DFT results

GGA-PBEsol predicts that PbGe3O8 (#65) has a calculated minimum direct band gap of 0.295 eV.
PBE+D3(BJ) gives ordered W0.5Mo0.5S1.5Se0.5 (#156) (uniaxial strain ∥ [1-100]: -1.5%) a reciprocal of the direction-averaged inverse hole effective mass of 0.853 m₀, an E_strained − E_unstrained of 2.913 meV/atom and a stress along the uniaxial loading direction (positive for tension) of -3.382 GPa.
DFT-LDA predicts that TiTaSi4 (Amm2) (+0.75% biaxial strain in the (001) plane) has a density of electronic states g(E) within roughly 0.2 eV on either side of the Fermi level of 0.419 states/eV per atom, an E_strained − E_unstrained of 1.711 meV/atom and a ⟨σ∥⟩ (tension positive) of 2.501 GPa.
DFT-LDA predicts that Al5GaAs6 (#25) (uniaxial strain ∥ [010]: +1%) has a CBM effective mass of 0.31 m₀.
GGA-PBE gives GaLi3 (#225) (remark: doubtful) a Fermi velocity averaged over the Fermi surface of 8.210 10⁵ m/s.
DFT-LDA gives ordered Sn0.25Ge0.75Se0.75Te0.25 (#6) (uniaxial strain ∥ [010]: +1.5%) a calculated minimum direct band gap of 0.535 eV.
When InCuO2 (R-3m) is measured, the volume is 13.60 Å³/atom (diffraction). MACE-MPA-0 (machine-learned potential) predicts that delafossite InCuO2 (#166) has a V/N of 14.4 Å³ per atom.
GGA-PBEsol gives WZrC2 (#166) a V/N of 11.3 Å³ per atom.
PBE+D3(BJ) gives AlB3P4 (Imm2) a frequency of the lowest Γ-point optical mode (negative values denote imaginary frequencies) of -205.8 cm^-1.
PBE+D3(BJ) gives ordered W0.5Mo0.5SSe (#156) (biaxially strained by +0.5% in the (0001) plane) a CBM effective mass of 0.53 m₀.
DFT-LDA predicts that ScAlO3 (R-3) has a frequency of the lowest Γ-point optical mode (negative values denote imaginary frequencies) of 240.7 cm^-1, an average ε∞ of 4.168, a n∞ (orientational average) of 2.041 and a birefringence (ne − no) of -0.062.
Experiment gives WO3 (monoclinic, P21/c) a formation enthalpy of -842.7 kJ/mol (298 K). GGA-PBEsol predicts that hexagonal WO3 (#191) has a ΔEf of -2.19 eV atom⁻¹.